formula  symmetry  theory  calculated E_gap [eV]  measured
H2 Na1 Rb1 S2  I4/m  HSE  4.3  -
Cl4 Cs1 I1  I4/mcm  r2SCAN+rVV10  2.6  -
Rh3 S12 Sc5  P-1  HSE  1.8  -
La2OsI2  R-3m  GGA-PBE  0.4  -
cubic perovskite CsHgF3  Pm-3m  PBE0  3.2  -
hexagonal ZrP  -  HSE  0.0  -
K1 Np1 O4  P4/nmm  r²SCAN  1.1  -
Pd1 S1 Se1  P2_1/c  HSE  1.4  Pd1 S1 Se1 (alloy, Pbca): band gap = 0.65 eV
Cl4 Te4 Zr3  P3m1  HSE  1.0  -
Bi2 O5 Sr2  Pnma  DD-r2SCANH with spin-orbit coupling  4.0  -
PSI  P21/c  HSE  2.6  -
F6 K1 Ni2  Fm-3m  PBE+U  0.0  -
P1 Rh1 S1  Pca2_1  HSE  2.2  -
Li2GeO3  C2/m  HSE  6.4  Li2GeO3 (phase not stated): optical gap = 6.0 eV (approximate value, photoluminescence)
Cr2 Ni1 O4  Imma  r²SCAN  0.8  Cr2 Ni1 O4 (spinel, Fd-3m): optical gap = 1.8 eV (ceramic, 298 K, UV-Vis absorption)
Cr2 H4 Ti1  I4/mmm  r²SCAN  0.0  -